Simulation summary

B2Mn5Pd5 (I-4)
functional: DFT-PBE
cell parameter a: 7.601 Å
c-axis length: 10.74 Å

GaPdV (Amm2)
functional: DFT-PBE
cell parameter a: 8.048 Å
cell parameter along the b axis: 4.363 Å
c-axis length: 7.629 Å

14H-SiC (P3m1), -1.6% uniaxial strain along [11-20]
functional: DFT-PBEsol
cell parameter a: 3.077 Å
c-axis length: 35.31 Å
volumetric mass density: 3.253 g cm⁻³
mean distance to the closest neighbouring atom: 1.874 Å
shortest bond length from Si to its first coordination sphere: 1.874 Å
maximum distance from Si to its first-shell neighbors: 1.893 Å
lab value: unstrained SiC (P3m1): a = 3.08, c = 35.277 Å (diffraction); unstrained SiC (phase not stated): density = 3.22 g/cm³ (true density)

CNbSiTi (P4/mmm), pressurized to 4.5 GPa
functional: DFT-PBE
cell parameter a: 3.321 Å
c-axis length: 4.850 Å
volumetric mass density: 5.615 g cm⁻³
mean distance to the closest neighbouring atom: 2.348 Å
shortest bond length from Si to its first coordination sphere: 2.348 Å
maximum distance from Si to its first-shell neighbors: 2.425 Å